Calculated properties

Calculations on titanium iridium germanide (TiIrGe) (#187) with optB88-vdW yield a calculated band gap of 0.00 eV. When TiIrGe (Pnma) is measured, the band gap is 0 eV (a metal, no gap).
Calculations on Pb substituting for Ga (site 2 of 3) in In3Ga3S2Te4 (Cm) (1 in 9) with HSE06+D3(BJ) (remark: doubtful: it includes the strain energy of another functional's geometry) yield a substitution energy of 1.15 eV.
With r²SCAN, we obtain for a Ta-for-Ag substitution in chalcopyrite AlAgSe2 (1 of 10 replaced) a net spin magnetic moment per cell of 3.926 μB and a maximum atom-resolved spin moment of 1.950 μB.
With mBEEF, we obtain for an In-for-Zn substitution in calcium zinc arsenide (Ca3Zn2As4) (#12) (1 of 8 replaced) (remark: doubtful: it includes the strain energy of another functional's geometry) a substitution energy of 0.46 eV.
With PET-OMAD-S (machine-learned potential), we obtain for the (10-10) surface of Y3PtAl3Si2 (P-62m) (5.9 Å film) a specific surface energy of 1.34 J/m2.
With r²SCAN, we obtain for HfTi3C3N (R3m) a lattice parameter along the a axis of 3.113 Å and a lattice parameter c of 30.28 Å.
Calculations on a Sr-for-Ba substitution in barium scandium oxide (Ba2Sc2O5) (#55) (1 of 8 replaced) with HSE yield a calculated max. energy gap near E_F of 4.205 eV and a calculated ε(lowest unoccupied) − ε(highest occupied) of 4.205 eV.
With HSE, we obtain for ThSi2-type YSi2 (I41/amd) a density of electronic states g(E) within roughly 0.4 eV on either side of the Fermi level of 0.368 states/eV per atom.
Calculations on the (100) face of ZrAgAl intermetallic (#63) (thickness t = 9.3 Å) with LDA yield a density of electronic states g(E) within roughly 0.2 eV on either side of the Fermi level of 0.564 states/eV per atom.
With GGA-PBEsol, we obtain for the (11-20) surface of CrMo2CN2 (P-6m2) (8.5 Å film) a specific surface energy of 2.88 J/m2.
Calculations on RbGeF2Cl(010) surface (#11) (thickness t = 9.0 Å) with HSE yield a CBM depth below vacuum of 1.79 eV.
Calculations on the (110) face of neptunium oxide (NpO2) (#225) (thickness t = 9.4 Å) with GGA-PBEsol (remark: doubtful) yield a WF of 2.93 eV.
With HISS, we obtain for Y substituting for Ca in CaTi2O4 (Cmcm) (1 in 6) (remark: doubtful: the cell isn't fully relaxed) a density of electronic states g(E) within roughly 0.4 eV on either side of the Fermi level of 0.105 states/eV per atom.
With PET-OMat-S (machine-learned potential), we obtain for a W-for-Hf substitution in CaHfCu4Al2 intermetallic (#187) (1 of 4 replaced) a substitution energy of 2.12 eV.
With HSE06+D3(BJ), we obtain for a Cl-for-S substitution (site 1 of 3) in SnHfS3Te (#156) (1 of 12 replaced) (remark: doubtful: it includes the strain energy of another functional's geometry) a substitution energy of 0.52 eV.
With r²SCAN, we obtain for Pd2In intermetallic (#12) a volume of 16.5 Å3/atom.